{"formula": "Sr4ONH2", "sg": "R-3m, No. 166", "xc": "r2SCAN+rVV10", "formation energy [eV per atom]": -1.17}
{"formula": "PdCu3Zn2", "sg": "P4/mmm", "xc": "r²SCAN", "formation energy [eV per atom]": -0.21}
{"formula": "Cs2CuAuO2", "sg": "P42/mnm", "xc": "r2SCAN+U", "formation energy [eV per atom]": -1.07}
{"formula": "Pt3Ba4Si16P4", "sg": "P-43n, No. 218", "xc": "r2SCAN+rVV10", "formation energy [eV per atom]": -0.50}
{"formula": "Zn2SiO4", "sg": "Pnma, No. 62", "measured": "Zn2SiO4 (willemite, R-3): formation enthalpy -1584 kJ/mol (298 K)", "xc": "r²SCAN", "formation energy [eV per atom]": -2.20}
{"formula": "Nb2Se", "sg": "P4/nmm", "xc": "r²SCAN", "formation energy [eV per atom]": -0.62}
{"formula": "Mg3B4O", "sg": "R-3m, No. 166", "xc": "r²SCAN", "formation energy [eV per atom]": -0.84}
{"formula": "Fe2BeZnSi2O8", "sg": "R3, No. 146", "xc": "r2SCAN+U", "formation energy [eV per atom]": -2.44}
{"formula": "Cs5SnBi2P", "sg": "P21/c", "xc": "r2SCAN+rVV10", "formation energy [eV per atom]": -0.52}
{"formula": "AlB2-type CrB2", "sg": "P6/mmm, No. 191", "measured": "formation enthalpy -119 kJ/mol (at 298 K, by solute-solvent drop calorimetry)", "xc": "r²SCAN", "formation energy [eV per atom]": -0.35}
{"formula": "PtGe4", "sg": "Ccce", "xc": "r²SCAN", "formation energy [eV per atom]": -0.04}
{"formula": "Cs2Cd4ZnSnSe8", "sg": "C2/c", "xc": "r2SCAN+rVV10", "formation energy [eV per atom]": -0.89}
{"formula": "columbite-type V2MnO6", "measured": "V2MnO6 (C2/m): formation enthalpy -477.9 kcal/mol (298 K, calorimetry)", "xc": "r2SCAN+U", "formation energy [eV per atom]": -2.32}
{"formula": "Na3CaFe2(PO4)3", "sg": "R-3c", "xc": "r2SCAN+U", "formation energy [eV per atom]": -2.49}
{"formula": "BeZr3B5", "sg": "Amm2, No. 38", "xc": "r²SCAN", "formation energy [eV per atom]": -0.93}
{"formula": "Sn3Pt4Zr3YSb", "sg": "P-43m, No. 215", "xc": "r²SCAN", "formation energy [eV per atom]": -1.18}